Calculated properties

| Crystal | Space group | Case | measured | Functional | Remark | Theoretical Eg^dir [eV] |
|---|---|---|---|---|---|---|
| TlGaSSe | P-6m2, no. 187 | - | - | HSE06 | - | 0.851 |
| HfZrO4 | I-4m2 | - | - | PBEsol | - | 4.253 |
| InAlPAs | Pmm2, no. 25 | - | - | GW (G0W0@PBE) | - | 1.751 |
| Y2Sc2AlN5 | Cm, no. 8 | - | - | LAK | - | 1.531 |
| HgMg3S2Se2 | P3m1, no. 156 | -1% (11-20) biaxial strain | - | r2SCAN | - | 1.519 |
| SnSi5Ge6 | Cm | +2.4% uniaxial strain along [100], other dimensions held | - | PBE | - | 0.242 |
| HgZnSSe | R3m, no. 160 | +3% (0001) biaxial strain | - | HSE06@PBE | - | 1.005 |
| TiSnS4 | P3m1 | - | - | GW (G0W0@PBE) | - | 1.602 |
| Hf3TiSe8 | P-4m2, no. 115 | - | - | WC | doubtful: the gap is so narrow that the bands may be crossed or inverted | 0.075 |
| GaN | - | ε_biax = +1.5% in the (0001) plane, all other strains zero | unstrained GaN (2H, P63mc): band gap 3.4 eV | r2SCAN | - | 2.068 |
| α-quartz SiO2 | - | +2% strain applied along the [0001] axis | unstrained SiO2 (P42/mnm): optical gap 8.75 eV (single crystal, 290 K, optical absorption threshold) | PBE0@PBE | - | 8.550 |
| W3MoSe8 | P-6m2, no. 187 | - | - | PBE0@PBE | - | 2.533 |